Q: What does PBEsol give for Cs6OBr3Cl (R-3c)?
A: The volume is 40.5 Å³/atom.

In the lab, VPt3 (Pm-3m) shows a volume of 14.49 Å³/atom (diffraction).
Q: What does PBEsol give for Cu3Au-type VPt₃?
A: The volume is 14.5 Å³/atom.

Q: What does r2SCAN give for TiTaC2 (P2/m)?
A: The volume is 10.7 Å³/atom.

Task: estimate the MACE-MPA-0 (machine-learned potential) result for AuCuSn₂ (Pnnm).
Answer: volume 21.7 Å³/atom

Task: estimate the EAM (force field) result for TaFe₃ (Fm3̄m).
Answer: volume 12.1 Å³/atom

Q: What does PBE give for NaLuO₂ (I4₁/amd)?
A: The volume is 12.7 Å³/atom.

Q: What does MACE-MPA-0 (machine-learned potential) give for FeNiSi₂ (Pmn2₁)?
A: The volume is 11.8 Å³/atom.

Q: What does r2SCAN give for β-Ge₃N₄ (P6₃/m)?
A: The volume is 12.3 Å³/atom.